DFT results

DFT-r2SCAN run on orthorhombic Ni₅Zn₂Sb [Cmmm, #65] finished: bulk modulus = 168 GPa
DFT-r2SCAN run on orthorhombic Ca₂PF [Pmmn, #59] finished: formation energy per atom = -2.41 eV atom⁻¹
DD-RSH-CAM run on orthorhombic Ba₂WO₅ [Pnma, #62] finished: calculated Eg (DD-RSH-CAM) = 5.47 eV; vs measured: band gap 3.9 eV (powder, UV-vis diffuse reflectance)
DFT-r2SCAN run on CrN2 [P63/mmc], interstitial Al finished: volume change on inserting one Al atom = 20.2 Å^3, change in total magnetic moment of the cell on adding one Al atom = 2.82 μB
the study of doping limits (r²SCAN+rVV10, against HSE06's band edges) run on YSbSe3 [Pnma] finished: p-type pinning level E_pin − E_VBM = -0.13 eV, CBM energy minus n-type Fermi-level pinning energy = 0.95 eV, max(n-type doping limit below CBM, p-type doping limit above VBM) = 0.95 eV
r²SCAN+rVV10 run on rhombohedral Bi₁₀Te₃ [R-3m, #166], V_Bi[0] center finished: change in total cell magnetization due to one vacancy = 0.00 μB
DFT-r2SCAN run on Gd3CuO6 [Cmc21] finished: bulk modulus = 135 GPa
r²SCAN+rVV10 run on InGa4Sb5 [R3m] finished: formation energy per atom = -0.19 eV atom⁻¹
r²SCAN+rVV10 run on (112)-oriented orthorhombic CaMgTl surface [Pnma, #62] finished: vacuum work function = 3.57 eV
DFT-HSE06 run on K2ZnTe2 [Ibam] finished: net spin moment = 0.00 μB/atom
DFT-r2SCAN run on rhombohedral Ba₂SrV₂O₈ [R3m, #160] finished: volume per atom = 15.2 Å³/atom
DFT-r2SCAN run on tetragonal LiPd₂Ag₃ [P4/mmm, #123] finished: density ρ = 9.76 g/cm^3, ΔE vs. competing phases = 35 meV per atom, E_coh = 3.22 eV atom⁻¹, DOS(EF) = 0.29 per eV per atom
r²SCAN+rVV10 run on orthorhombic Li₂MgSnS₄ [Pmn2₁, #31] finished: energy cost of the most favourable interchange of two atoms of different species = 0.28 eV
RPBE run on (001)-oriented orthorhombic Cs₃Bi₄ surface [Immm, #71] (remark: relaxed again to a b axis 7% longer than its try's) finished: adsorption energy of atomic nitrogen at the GGA-RPBE level = 2.25 eV
DFT-r2SCAN run on monoclinic Pt₁₁CuGe₂₄ [P2/m, #10] finished: bulk modulus = 124 GPa
DFT-r2SCAN run on Zr3Ta2C5 [R-3m] finished: density ρ = 9.47 g/cm^3, ΔE vs. competing phases = 6 meV per atom, E_coh = 8.00 eV atom⁻¹, DOS(EF) = 0.24 per eV per atom